Calculated properties

DFT-PBEsol run on Ti3GaC (Cmcm), [001] axis strained uniaxially by -1.6% (remark: without LO-TO splitting) finished: highest zone-center phonon = 649 cm-1
PET-MAD-S 1.6 (machine-learned potential) run on Ti6TaAlC4 (P-6m2) (remark: without LO-TO splitting) finished: highest zone-center phonon = 632 cm-1
MACE-MPA-0 (machine-learned potential) run on Li2AgPS4 (I-42m) (remark: without LO-TO splitting) finished: highest zone-center phonon = 477 cm-1
r²SCAN+D3(BJ) run on Au2Al2Se3S (Pm) (remark: without LO-TO splitting) finished: highest zone-center phonon = 471 cm-1
hybrid DFT (HSE06) run on BaTiF6 (barium hexafluorotitanate) (Cmme), constrained to the BaZrF6 lattice (remark: without LO-TO splitting) finished: highest zone-center phonon = 552 cm-1
DFT (r2SCAN) run on Bi2O2Se (bismuth oxyselenide) (I4/mmm), at 5 gigapascals (remark: without LO-TO splitting) finished: highest zone-center phonon = 461 cm-1
DFT-PBEsol run on BaSrMgMoO6 (F-43m), at 10 gigapascals (remark: without LO-TO splitting) finished: highest zone-center phonon = 859 cm-1
DFT-PBEsol run on NaAlPH (P63mc), at 10 gigapascals (remark: without LO-TO splitting) finished: highest zone-center phonon = 1743 cm-1
hybrid DFT (HSE06) run on CoPtF6 (R-3), under biaxial strain of +1.6% in the (10-10) plane (remark: without LO-TO splitting) finished: highest zone-center phonon = 626 cm-1
DFT (r2SCAN) run on TiPt6Pd (P4/mmm), +2% (001) biaxial strain, out-of-plane dimension fixed (remark: without LO-TO splitting) finished: highest zone-center phonon = 175 cm-1
DFT (r2SCAN) run on Si3CGe2 (I-4m2), -3.6% uniaxial strain along [110], other dimensions held (remark: without LO-TO splitting) finished: highest zone-center phonon = 612 cm-1
DFT-PBEsol run on ordered Sn0.375Si0.125Ge0.5 (Amm2) (remark: without LO-TO splitting) finished: highest zone-center phonon = 332 cm-1
r²SCAN+D3(BJ) run on GaBrCl2 (P1) (remark: without LO-TO splitting) finished: highest zone-center phonon = 302 cm-1
hybrid DFT (HSE06) run on MgHgSn2P4 (I-4) (remark: without LO-TO splitting) finished: highest zone-center phonon = 367 cm-1
GFN1-xTB (tight binding) run on W (tungsten) (Pm-3n) (remark: without LO-TO splitting) finished: highest zone-center phonon = 375 cm-1
DFT-PBEsol run on TiCo4Pt (F-43m) (remark: without LO-TO splitting) finished: highest zone-center phonon = 380 cm-1
optPBE-vdW run on CaSrSTe (R3m) (remark: without LO-TO splitting) finished: highest zone-center phonon = 212 cm-1
MACE-MPA-0 (machine-learned potential) run on VSi2 (vanadium disilicide) (Fddd) (remark: without LO-TO splitting) finished: highest zone-center phonon = 422 cm-1
DFT (r2SCAN) run on Ga2NSb (Pmc21) (remark: without LO-TO splitting) finished: highest zone-center phonon = 563 cm-1
vdW-DF2 run on LaAuGa2 (R-3m) (remark: without LO-TO splitting) finished: highest zone-center phonon = 142 cm-1
DFT (r2SCAN) run on AgInTe2 (I-42d), at 1.5 GPa (remark: without LO-TO splitting) finished: highest zone-center phonon = 173 cm-1 [experimental value: AgInTe2 (I-42d) at ambient pressure: highest zone-centre phonon 168 cm⁻¹ (far-infrared reflectivity)]
HSE12 run on TaAuAl (P63/mmc) (remark: without LO-TO splitting) finished: highest zone-center phonon = 335 cm-1
DFT (r2SCAN) run on SrPb3O4 (I4mm) (remark: without LO-TO splitting) finished: highest zone-center phonon = 484 cm-1
PET-OMat-S (machine-learned potential) run on TaVPt6 (Cmmm) (remark: without LO-TO splitting) finished: highest zone-center phonon = 183 cm-1
DFT-PBEsol run on Hf2ZrTi3N6 (C2/m), [100] axis strained uniaxially by -1.6% (remark: without LO-TO splitting) finished: highest zone-center phonon = 563 cm-1
DFT-PBEsol run on LuGaAl2O6 (R3m) (remark: without LO-TO splitting) finished: highest zone-center phonon = 714 cm-1
DFT (LDA) run on Pb6STe5 (P-3m1) (remark: without LO-TO splitting) finished: highest zone-center phonon = 186 cm-1
MACE-MPA-0 (machine-learned potential) run on TiRuCu2 (P4/mmm) (remark: without LO-TO splitting) finished: highest zone-center phonon = 259 cm-1
DFT (r2SCAN) run on Cd4SSeTe2 (R3m), under biaxial strain of +1% in the (0001) plane (remark: without LO-TO splitting) finished: highest zone-center phonon = 266 cm-1
r²SCAN+rVV10 run on SnPS3 (R-3), [11-20] axis strained uniaxially by -1% (remark: without LO-TO splitting) finished: highest zone-center phonon = 561 cm-1
SevenNet-0 (machine-learned potential) run on SrAgGe3 (I4mm) (remark: without LO-TO splitting) finished: highest zone-center phonon = 194 cm-1
DFT (r2SCAN) run on AuBiOSe (Cmme), constrained to the AuBiOS lattice (remark: without LO-TO splitting) finished: highest zone-center phonon = 421 cm-1